{"compound": "PbSi4C", "space_group": "Imm2", "method": "r2SCAN", "remark": "without LO-TO splitting", "highest zone-center phonon frequency [cm-1]": 632}
{"compound": "SnPbGe3Si3", "space_group": "Pm", "system": "biaxial ε∥ = +1.6%, (001) plane", "method": "PBEsol", "remark": "without LO-TO splitting", "highest zone-center phonon frequency [cm-1]": 345}
{"compound": "CaCuNiGa2", "space_group": "I-4m2", "method": "HSE06", "remark": "without LO-TO splitting", "highest zone-center phonon frequency [cm-1]": 236}
{"compound": "rock-salt InN", "space_group": "Fm-3m", "system": "-2.4% biaxial strain in the (110) plane, other dimensions held", "method": "PBEsol", "remark": "without LO-TO splitting", "highest zone-center phonon frequency [cm-1]": 354, "expt.": "InN (F-43m): highest zone-centre phonon 457 cm⁻¹ (film, Raman scattering)"}